Simulation summary

1. Ca3PbS4 (I4/mmm): r2SCAN+rVV10 net spin moment 0.0 μB/atom
2. wurtzite MgTe: r2SCAN+rVV10 with the gap of HSE06, with independent particles largest principal value of the long-wavelength refractive index n_∞ 2.29, Wemple–DiDomenico oscillator energy 5.8 eV
3. orthorhombic Li6BeO4 (Pmmn, orthorhombic): DFT-HSE06 calculated minimum direct band gap 7.04 eV
4. orthorhombic Ta5Mo4B2 (Cmmm, orthorhombic): DFT-r2SCAN net spin moment 0.0 μB/atom
5. tetragonal PbO (P4/nmm, tetragonal): Meep, on r2SCAN with the gap of HSE06 extinction ratio of the wire grid at 248 nm 42.0 dB, TM transmittance of the wire-grid polarizer at 248 nm 40 %
6. cubic CaPb2WO6 (Pa-3, cubic): DFT-r2SCAN D_calc 8.19 g/cm3, E_coh 5.43 eV/atom
7. trigonal Mg3Al2N4 (P-3m1, trigonal): DFT-HSE06 atomic volume 11 Å³/atom
8. Ba12Hf6Zr5TiO36 (Pmmm): DFT-PBEsol atomic volume 14 Å³/atom
9. monoclinic TlPuO4 (P21/c, monoclinic): DFT-r2SCAN elastic shear modulus 22 GPa, elastic modulus 57 GPa
10. Ti2NbHgB4 (P-6m2), spin-orbit: if heavy: the bands' velocities (r2SCAN, with PBEsol's spin-orbit correction) r2SCAN plasma energy including any spin-orbit correction 3.77 eV
11. half-Heusler ScNiBi (F-43m, cubic): DFT-HSE06 calculated minimum direct band gap 1.30 eV
12. K18Pr16Se3S32 (P2): r2SCAN+rVV10 enthalpy of formation -2.0 eV/atom
13. stibiocolumbite (NbSbO4): DFT-HSE06 atomic volume 14 Å³/atom [experiment: volume 13.47 Å³/atom (diffraction)]
14. monoclinic CuPdPt2O4 (P2/m, monoclinic): r2SCAN+U elastic shear modulus 43 GPa, elastic modulus 120 GPa
15. ZnGeF6 (R-3): HSE06 with spin-orbit coupling where it matters, at 300 K m*_DOS,e (HSE06) 0.53 mₑ
16. cubic TaCoSb (F-43m, cubic), (211) slab, no spin: DFT-r2SCAN surface energy per unit area 1.2 J m-2
17. trigonal Mg2BeTa6O11 (P3m1, trigonal): DFT-r2SCAN calculated bandgap 0.7 eV
18. SnGe3S4 (R3): HSEsol net spin moment 0.0 μB/atom
19. orthorhombic Tl2HgSe2 (Cmc21, orthorhombic): r2SCAN+rVV10 atomic volume 31 Å³/atom
20. orthorhombic Sc6Au5 (Immm, orthorhombic), (100) slab: DFT-r2SCAN vacuum work function 3.6 eV
21. monoclinic SnSi2O6 (C2/c, monoclinic): DFT-r2SCAN static k value 7
22. AgZn2BO4 (I-42m): Boltzmann equation in r2SCAN ratio of coherence conductivity κ_c to total lattice thermal conductivity κ_L at 300 K (BTE with the r2SCAN functional) 3.19 %, r2SCAN Boltzmann-transport lattice thermal conductivity anisotropy (highest/lowest direction) at 300 K 1.36, smallest principal value of the lattice thermal conductivity tensor at 300 K from the Boltzmann transport equation with r²SCAN 5.26 W/m-K, mean fractional phonon linewidth at T = 300 K from r²SCAN Boltzmann transport calculations 2.00 %, Tr(κ_L)/3 at 300 K from DFT (r2SCAN) and the Boltzmann transport equation 6.52 W/m-K, r²SCAN κ_l,avg at T = 300 K and grain size d = 20 nm 2.9 W/m-K
23. zinc blende BeTe: r2SCAN, without spin-orbit coupling electron effective mass m* 0.38 mₑ
24. monoclinic Sr3CaB8O16 (P2, monoclinic): DFT-r2SCAN atomic volume 12 Å³/atom